r²SCAN+U predicts that Ag$_2$V$_2$F$_{15}$ (space group P$\bar{1}$) has a formation energy of -2.20 eV per atom.

DFT (r2SCAN) gives cadmium metaborate (space group C2) a magnetic moment per atom of 0.00 μ_B/atom.

hybrid DFT (HSE06) gives K$_2$BiTaO$_6$ (space group P4/mbm) a theoretical E$_g$^dir of 0.61 eV.

DFT (r2SCAN) gives dialuminum trisulfide (space group Cc) a formation energy of -1.24 eV per atom. In the lab, Al2S3 (P61) shows a formation enthalpy of -172.9 kcal/mol, or -1.5 eV/atom (298 K, combustion microbomb calorimetry).

DFT (PBE) gives α-Ta2C (space group P-3m1) a density of 14.83 g cm⁻³, an energy above the lowest-energy combination of other phases of -112 meV per atom, an energy of cohesion of 8.66 eV per atom and a total DOS at the Fermi energy of 0.22 per eV per atom. Experiment gives Ta2C (P-3m1) a density of 15.1 g/cm³ (298 K). Experiment gives Ta2C (hexagonal) a cohesive energy of 8.58 eV per atom (atomization energy from thermochemical data at 298 K).

DFT (r2SCAN) predicts that Mg4Pd7As6 (space group Im-3m) has a density of 7.53 g cm⁻³, an energy above the lowest-energy combination of other phases of 15 meV per atom, an energy of cohesion of 3.65 eV per atom and a total DOS at the Fermi energy of 0.47 per eV per atom.

DFT (r2SCAN) gives YNi5Ge2Si (space group Cmcm) a density of 7.32 g cm⁻³, an energy above the lowest-energy combination of other phases of 53 meV per atom, an energy of cohesion of 4.96 eV per atom and a total DOS at the Fermi energy of 0.55 per eV per atom.

DFT (PBE) predicts that TaV2B4 (space group Immm) has a K$_0$ of 285 GPa.

hybrid DFT (HSE06) gives Al2SiO5 (space group P21/m) a theoretical E$_g$^dir of 7.27 eV. Measurements on Al2SiO5 (Pnma) find a band gap of 9.1 eV (single crystal, XPS valence edge plus core-level electron energy loss onset).

r²SCAN+U+V (U and V by linear response) predicts that Rb$_2$MnF$_5$ (space group P4/mmm) (element: Mn) has a maximum local magnetic moment (r2SCAN+U+V) of 3.30 Bohr magnetons.

r²SCAN+rVV10 gives cubic perovskite NH$_4$MnCl$_3$ (space group P$\bar{4}$3m) a largest local moment of 4.36 Bohr magnetons, a magnetisation μ$_{0M}$ of 0.00 T and an energy advantage of parallel spin alignment over the best alternative arrangement of -78 meV per magnetic atom. Experiment gives NH4MnCl3 (cubic, orthorhombically distorted below TN, Pm-3m) an ordered moment of 5 μB (for Mn, 4.2 K).

r²SCAN+rVV10 gives Hf$_2$Ta$_3$C$_3$Br (space group P$\bar{3}$m1) a volume per atom of 14.8 Å3/atom.